1. C₅H₁₂N₂S (No. 14), at p = 2 GPa: HSE06+D3(BJ) volume 7.8 Å³ per atom [expt.: C5H12N2S (P21/c) at ambient pressure: volume = 9.82 Å³/atom (293 K, diffraction)]
2. Fe₃Mn₂Pt₃ (No. 160), at p = 12 GPa: DFT (PBEsol) (remark: doubtful: the cells may be in different spin or electronic states, so their differences needn't come from the stated change) volume 12.1 Å³ per atom
3. Mo₃Ta (No. 71), uniaxial strain ∥ [001]: +2%: PET-OMAD-S (machine-learned potential) volume 15.9 Å³ per atom
4. Ba2Si3O8 (P21), +1.5% biaxial strain in the (001) plane: r2SCAN meta-GGA volume 16.0 Å³ per atom [expt.: unstrained Ba2Si3O8 (P21): volume = 15.67 Å³/atom (diffraction)]